Simulation summary

| Crystal | Space group | Case | Functional | Result | experiment |
|---|---|---|---|---|---|
| N3 Ta1 Zn2 | No. 44 | - | r2SCAN | net magnetization 0.00 μB/atom | - |
| VF2 | Pnma | temperature: 300 | Boltzmann equation in PET-OMat, on a structure that the potential relaxed and DFT didn't | fractional contribution of the wave-like channel to κ_ph at T = 300 K from the BTE using a machine-learning potential (MLP) 4.00 %; 4-phonon scattering normalised by total scattering for heat-transporting modes at 300 K (phonon Boltzmann equation, MLFF) 9.0 %; phonon mean free path at which the normalized cumulative κ_L reaches 0.5 (BTE with an MLFF, T = 300 K) 24.6 nm; aa component of the lattice thermal conductivity tensor at 300 K (phonon Boltzmann equation, ML interatomic potential) 7.01 W/m·K; lattice thermal conductivity along the b axis at 300 K from the Boltzmann transport equation with a machine-learning potential 5.74 W/m·K; lattice thermal conductivity along the c axis at 300 K (BTE, MLIP) 21.80 W/m·K | - |
| Co1 Mn2 O6 Rb1 | No. 162 | temperature: 300 | Boltzmann equation in r2SCAN+U | ratio of the largest to the smallest principal lattice thermal conductivity at 300 K in r2SCAN with a Hubbard U correction 24.3; mode-averaged phonon linewidth normalized by frequency at 300 K in r2SCAN with a Hubbard U correction 0.7 %; relative contribution of phonon coherences to the lattice thermal conductivity at 300 K (BTE, r2SCAN+U) 1.00 % | - |
| rhombohedral lead metaniobate | No. 160 | - | r2SCANh | cell volume per atom 13.7 Å³ per atom | volume 13.62 Å³/atom (diffraction) |
| B3 Na1 Se5 | No. 33 | - | DD-r2SCANH with spin-orbit coupling | computed bandgap 3.83 eV | - |
| Dy1 Mn1 Ni4 | No. 216 | - | r2SCAN | cell volume per atom 13.5 Å³ per atom | - |
| magnesium nitride (Mg₃N₂) | No. 194 | - | TASK | computed min. direct gap minus E_g (TASK mGGA) 0.00 eV | - |
| Ag3 Au2 K1 | No. 191 | spin-orbit: if heavy | the Boltzmann equation for a metal (on r2SCAN's electron-phonon coupling, with PBEsol's spin-orbit correction) | r2SCAN electron-phonon resistivity at 300 K, SOC-corrected where applicable 8.82 μΩ·cm; lowest principal value of ρ_e-ph at 300 K from r2SCAN with any correction for spin-orbit interaction 4.85 μΩ·cm; resistivity along the most resistive direction divided by that along the least resistive (r²SCAN, any spin-orbit correction included) 3.07; electron MFP at 300 K (r²SCAN, incl. SOC correction if any) 18.3 nm; electron momentum relaxation time at 300 K (Drude model) 16.2 fs; ρ(300 K) for 8 nm × 8 nm wire (r2SCAN, SOC-corrected where applicable) 14.0 μΩ·cm | - |
| SnGeO3 | R-3 | temperature: 300 | HSE06+D3 | directionally averaged lattice thermal conductivity κ_L of the isotopically pure crystal at 300 K from the HSE06 phonon BTE 20.14 W/m·K; proportion of heat-carrying phonon scattering due to 4-phonon interactions at 300 K (Peierls-Boltzmann equation, HSE06 hybrid functional) 3.0 %; phonon mean free path at which the normalized cumulative κ_L reaches 0.5 (BTE with HSE06, T = 300 K) 170.1 nm | - |
| WTe2 | Pnma | - | r2SCAN+rVV10 | cell volume per atom 26.4 Å³ per atom | - |
| Ge4 O18 Si5 | No. 5 | - | r2SCAN, of the electrons alone, at long wavelengths | n_max − n_min 0.011; refractive index (RI) 1.619 | - |
| In1 Mn1 O6 Rb6 | No. 2 | - | r2SCAN+U | calculated density 4.33 g/cm3; energy above the convex hull of competing phases 7 meV/atom | - |
| Ag1 Li1 Se2 | No. 14 | - | r2SCAN+rVV10 | net magnetization 0.00 μB/atom | - |
| zeta-Ti₄N₃ | - | - | r2SCAN | root-mean-square band velocity at E_F 3.26 10⁵ m/s; Drude plasma frequency for E ∥ a 3.29 eV; ħω_p,b 3.29 eV; plasma frequency ω_p along c 3.96 eV | - |
| N1 O6 Sc8 | No. 225 | - | r2SCAN | formation energy from the elements -2.84 eV/atom | - |
| lead metatantalate (PbTa₂O₆) | No. 62 | - | r2SCAN | formation energy from the elements -2.77 eV/atom | - |
| Li2AlNb2VO10 | I4/m | - | HSE06 | computed min. direct gap 3.24 eV | - |
| B1 Ba1 F2 Ga1 O3 | No. 176 | temperature: 300 | Boltzmann equation in the hybrid HSE06 | mean phonon thermal conductivity at 300 K from Boltzmann transport with the HSE06 hybrid functional 1.61 W/m·K; smallest eigenvalue of the HSE06 κ_l tensor at 300 K 1.50 W/m·K; HSE06 anisotropy ratio (max/min) of the lattice thermal conductivity at 300 K 1.1; mean phonon Γ/ω (HSE06, 300 K) 3.6 %; coherence fraction κ_C/κ_L at 300 K (HSE06, BTE) 15.00 % | - |
| K2CdBr2Cl2 | Ama2 | - | r2SCAN+rVV10 | cell volume per atom 31.7 Å³ per atom | - |
| Mn6 S9 Sc2 | No. 162 | - | r2SCAN | largest atomic magnetic moment 4.29 μB; spontaneous magnetization 0.00 T; energy of the lowest non-ferromagnetic order relative to the ferromagnetic state -63 meV per magnetic atom | - |
| As4 Ge1 Si4 | No. 82 | - | r2SCANh | net magnetization 0.00 μB/atom | - |
| Ca1 O8 V3 | No. 11 | - | r2SCAN+U | net magnetization 0.00 μB/atom | - |
| Ba3 Bi2 O6 | No. 139 | - | r2SCAN | calculated density 7.23 g/cm3; energy above the convex hull of competing phases 42 meV/atom; atomisation energy per atom 4.70 eV/atom | - |
| Be2 Pt1 S3 | No. 115 | temperature: 300 | Boltzmann equation in PET-MAD, on a structure that the potential relaxed and DFT didn't | fractional contribution of the wave-like channel to κ_ph at T = 300 K from the BTE using a machine-learning potential (MLP) 0.31 %; 4-phonon scattering normalised by total scattering for heat-transporting modes at 300 K (phonon Boltzmann equation, MLFF) 5.3 %; phonon mean free path at which the normalized cumulative κ_L reaches 0.5 (BTE with an MLFF, T = 300 K) 117.6 nm; aa component of the lattice thermal conductivity tensor at 300 K (phonon Boltzmann equation, ML interatomic potential) 56.77 W/m·K; lattice thermal conductivity along the b axis at 300 K from the Boltzmann transport equation with a machine-learning potential 56.77 W/m·K; lattice thermal conductivity along the c axis at 300 K (BTE, MLIP) 13.53 W/m·K | - |